Within r2SCAN meta-GGA, Ca<sub>2</sub>CN [C2/m] is found to have a volume of 18 Å3/atom.

Within GGA-PBE, ScRh<sub>2</sub>Si [Pnma] is found to have a volume of 15 Å3/atom.

Ta<sub>3</sub>VC<sub>4</sub> [Pm-3m] (spin polarization neglected) was studied in r2SCAN meta-GGA, where its volume equals 11 Å3/atom.

Within r2SCAN meta-GGA, Rb<sub>2</sub>Ba<sub>4</sub>Si<sub>2</sub>O<sub>9</sub> [I4/m] is found to have a volume of 18 Å3/atom.

Within r2SCAN+rVV10, BeHCl [P2<sub>1</sub>/c] is found to have a volume of 14 Å3/atom.

SrCoPd4 [Cmmm] was studied in r2SCAN meta-GGA, where its volume equals 18 Å3/atom.

Within r2SCAN meta-GGA, MoFeP [P-62m] is found to have a volume of 12 Å3/atom.

Cr3Si-type triniobium aluminide was studied in r2SCAN meta-GGA, where its volume equals 17 Å3/atom.

Within r2SCAN meta-GGA, KPt<sub>4</sub>SiAs<sub>2</sub> [P4/mmm] is found to have a volume of 20 Å3/atom.

GdCl2 [R3m] was studied in r2SCAN+D4, where its volume equals 26 Å3/atom.

Within r2SCAN+rVV10, CuFeCl<sub>6</sub> [R3] is found to have a volume of 22 Å3/atom.

Y<sub>3</sub>CoAl<sub>3</sub>Si<sub>2</sub> [P-62m] was studied in GGA-PBE, where its volume equals 19 Å3/atom.

ZnHfF<sub>6</sub> [R-3] was studied in GGA-PBE, where its volume equals 17 Å3/atom.

caesium bismuthide [Fm-3m] was studied in r2SCAN+rVV10, where its volume equals 49 Å3/atom.

Within r2SCAN+U, TbMnWO<sub>6</sub> [P2<sub>1</sub>] is found to have a volume of 12 Å3/atom.

Within r2SCAN meta-GGA, KCr<sub>3</sub>S<sub>5</sub> [C2/m] is found to have a volume of 20 Å3/atom.

Within r2SCAN+U, LiNi2O4 [Imma] is found to have a volume of 9 Å3/atom.

CuVCl<sub>3</sub> [P6<sub>3</sub>/m] was studied in r2SCAN+rVV10, where its volume equals 20 Å3/atom.

Within GGA-PBEsol, LiNdMg4Pt3 [Amm2] is found to have a volume of 19 Å3/atom.

Within r2SCAN+rVV10, BaPt2O3 [Cmmm] is found to have a volume of 16 Å3/atom.

Within r2SCAN+rVV10, TlAcTe2 [Fm-3m] is found to have a volume of 33 Å3/atom.

Na<sub>2</sub>PtPb [P6<sub>3</sub>/mmc] was studied in r2SCAN+rVV10, where its volume equals 23 Å3/atom.

PbPdF4 [I4/mcm] was studied in optB86b-vdW, where its volume equals 16 Å3/atom.

Sr4Cu3ScO8 [P4/mnc] was studied in r2SCAN meta-GGA, where its volume equals 14 Å3/atom.

Within GGA-PBE, BaGeP<sub>2</sub> [I-42d] (spin polarization neglected) is found to have a volume of 26 Å3/atom.

LiCoN [P2<sub>1</sub>/c] was studied in r2SCAN+rVV10, where its volume equals 10 Å3/atom.

Within GGA-PBE, Co4As9Te3 [R3] is found to have a volume of 20 Å3/atom.

Within r2SCAN+rVV10, silver(I) iodide [P6<sub>3</sub>/mmc] is found to have a volume of 28 Å3/atom. As measured, AgI (P6mm) has a volume of 34.45 Å³/atom (diffraction).

BaBi<sub>2</sub>F<sub>8</sub> [R-3m] was studied in GGA-PBE, where its volume equals 15 Å3/atom.

sulvanite-type copper tantalum sulfide was studied in r2SCAN meta-GGA, where its volume equals 21 Å3/atom.

ScCu<sub>4</sub>Be [R3m] was studied in r2SCAN meta-GGA, where its volume equals 12 Å3/atom.

Within r2SCAN meta-GGA, Na<sub>2</sub>RuTaO<sub>6</sub> [Fm-3m] is found to have a volume of 12 Å3/atom.